First-principles data

Cd2Mn3O8 in C2/m, +3% biaxial strain in the (010) plane; PBEsol+U; highest spin magnetic moment among all atomic sites 2.995 μ_B
Zn3S2Te in I-4m2, -4.5% biaxial strain in the (001) plane; DFT (LDA); softest optical mode frequency at q = 0 (negative if unstable) 49.56 cm⁻¹
YSc5N6 in Pmmm, +0.8% biaxial strain in the (001) plane; DFT-PBEsol; strain-induced change in total energy 1.974 meV/atom; half-trace of the in-plane stress tensor (compression negative) 3.545 GPa
MnTiO3 in R3c; SevenNet-l3i5 (machine-learned potential); volume 11 Å³ per atom [observed: MnTiO3 (R-3): volume 10.89 Å³/atom (diffraction)]
Nb3Ti2N5 in I4/mmm; DFT-PBEsol; volume 10 Å³ per atom
Hf3Si3N8 in R3, +0.75% uniaxial strain along [0001]; DFT-PBE; volume 12 Å³ per atom
PtCoNi6 in R-3m; WC; density of states N(E) averaged over approximately E_F ± 0.2 eV 1.581 states/eV per atom; spin polarization near E_F -66.84 %; highest spin magnetic moment among all atomic sites 1.880 μ_B
Na2TaNbO6 in R3, +2% biaxial strain in the (0001) plane; SevenNet-l3i5 (machine-learned potential); strain-induced change in total energy 8.949 meV/atom; half-trace of the in-plane stress tensor (compression negative) 5.270 GPa
NiPd in R-3m; MACE-MPA-0 (machine-learned potential); enthalpy of formation 0.1 eV per atom
rock-salt CdTe in Fm-3m; DFT (LDA); single-crystal elastic constant C44 17.23 GPa; VRH Poisson's ratio 0.330; v_L (polycrystal) 3.528 km s⁻¹; polycrystalline transverse sound velocity 1.776 km s⁻¹; Debye temperature Θ_D from the average sound velocity 199.4 K [observed: CdTe (F-43m): Poisson's ratio 0.4, longitudinal speed of sound 3.08 km/s; CdTe (phase not stated): Debye temperature 158 K (low-temperature limit); CdTe (zincblende, F-43m): transverse speed of sound 1.7 km/s (300 K)]
KLaTiO4 in P4/nmm, +2% biaxial strain in the (001) plane, other dimensions held; DFT-PBEsol; strain-induced change in total energy 7.551 meV/atom; half-trace of the in-plane stress tensor (compression negative) 4.385 GPa
β-TaNO in P21/c; DFT-PBE; harmonic mean of the directional hole effective masses 1.209 m0
Sr2FeO3Cl in P4/nmm, spins ferromagnetic; DFT-PBEsol; net magnetization 0.6 μ_B/atom
elpasolite Cs2LiYCl6; DFT-PBE; lattice parameter a 10.61 angstrom; crystal density 3.191 g/cc; mean NN distance 2.869 angstrom; shortest Y–neighbor distance in the first coordination shell 2.646 angstrom; longest Y–neighbour distance in the first coordination sphere 2.646 angstrom [observed: a = 10.479 Å (elpasolite (cubic K2NaAlF6 type), powder X-ray diffraction), density 3.31 g/cm³]
TiCO4 in P63mc; DFT-PBEsol; volume 16 Å³ per atom
double perovskite Ba2FeMoO6 in Fm-3m; r2SCAN+rVV10; density of states N(E) averaged over approximately E_F ± 0.2 eV 0.192 states/eV per atom; spin polarization near E_F -100 %; highest spin magnetic moment among all atomic sites 3.883 μ_B [observed: ordered moment 4.1 μB (for Fe, give or take 0.1, at 10 K, by neutron diffraction, on a powder)]
CdSnH3F3 in Pmmm; DFT-PBE; density of states N(E) averaged over approximately E_F ± 0.2 eV 0.116 states/eV per atom
Ga4As3P in Cm, -1% biaxial strain in the (001) plane; DFT-PBEsol; theoretical E_g 0.7 eV [observed: Ga4As3P (alloy, F-43m): band gap 1.72 eV (film, photoluminescence)]
Ir2Ni2SiGe3 in Pm, at 12 GPa; DFT-PBEsol; volume 13 Å³ per atom
Sc3Ta3Bi2 in Amm2, at 2 GPa; DFT-PBE; lattice parameter a 5.012 angstrom; b 6.193 angstrom; length of lattice vector c 10.78 angstrom; crystal density 10.88 g/cc; mean NN distance 2.940 angstrom; first-shell ⟨d⟩ at the Ta site 3.015 angstrom
LaYH6O6 in P-6, +1.2% biaxial strain in the (0001) plane; DFT (r2SCAN); lattice parameter a 6.490 angstrom; length of lattice vector c 3.645 angstrom; crystal density 4.120 g/cc; mean NN distance 1.185 angstrom; shortest La–neighbor distance in the first coordination shell 2.548 angstrom; longest La–neighbour distance in the first coordination sphere 2.568 angstrom
ScTaO4 in Pnc2, -0.8% uniaxial strain along [001]; DFT (r2SCAN); volume 12 Å³ per atom
CdCu3S4 in P4mm, on the lattice of CdSn3S4; rev-vdW-DF2; theoretical E_g 0.0 eV
WMo3S8 in Pmm2; rev-vdW-DF2; volume 18 Å³ per atom